Calculations on ScInN (R-3m) with HISS yield a calculated bandgap of 0.00 eV. Calculations on Nb2HfC2 (R-3m, #166) with hybrid DFT (HSE06) (remark: doubtful: it includes the strain energy of another functional's geometry) yield a formation energy of -0.82 eV per atom. Calculations on ZnMg2O3 (I4/mmm, #139) (at 8 GPa) with DFT-PBEsol (remark: without LO-TO splitting) yield an ω_max(Γ) of 582 cm^-1. With DFT-PBEsol, we obtain for Sr2Ta2O7 (strontium pyrotantalate) (Cmcm, #63) an atomic volume of 13.9 Å³/atom. In the lab, Sr2Ta2O7 (Cmc21) shows a volume of 13.84 Å³/atom (diffraction).